DFT results

- Pt4CuAl3 (Pmmm): r²SCAN volume 14.0 Å³/atom
- CdI2-type GeS2: r2SCAN+D3(BJ) volume 19.7 Å³/atom; vs experimental value: GeS2 (I-42d): volume = 22.88 Å³/atom (diffraction)
- CrAs2 (P63/mmc): MACE-MPA-0 (machine-learned potential) (remark: doubtful: it relaxed to a cell whose proportions differ from the given one's by over 8%) volume 16.5 Å³/atom
- ordered CaRhSi0.5Ge0.5N (P4mm), (1+1) SL: HSE volume 16.0 Å³/atom